Computed values

In4AlP4As in Imm2 / SCAN / atomic volume 24.9 Å^3/atom
Li6SnWS8 in P-42m / DFT (PBE) / atomic volume 28.1 Å^3/atom
PtSi in P63mc / DFT (PBE) / atomic volume 19.7 Å^3/atom; vs experiment: PtSi (Pnma): volume = 14.95 Å³/atom (diffraction)
KLaTi2O6 in Pmm2 / DFT (PBE) / atomic volume 12.3 Å^3/atom
Hf6NiSb2 in P-62m, biaxially strained by +0.5% in the (0001) plane / DFT (PBEsol) / atomic volume 20.1 Å^3/atom
Hg4ZnS5 in R3m, biaxially strained by -2.4% in the (10-10) plane / Stillinger-Weber (force field) / atomic volume 23.4 Å^3/atom
CdMnO2 in R-3m, -1.2% biaxial strain in the (0001) plane / DFT (PBE) / atomic volume 12.2 Å^3/atom
In3Ga2Al3N8 in P3m1, uniaxial strain ∥ [11-20]: -1.2% / SevenNet-0 (machine-learned potential) / atomic volume 12.8 Å^3/atom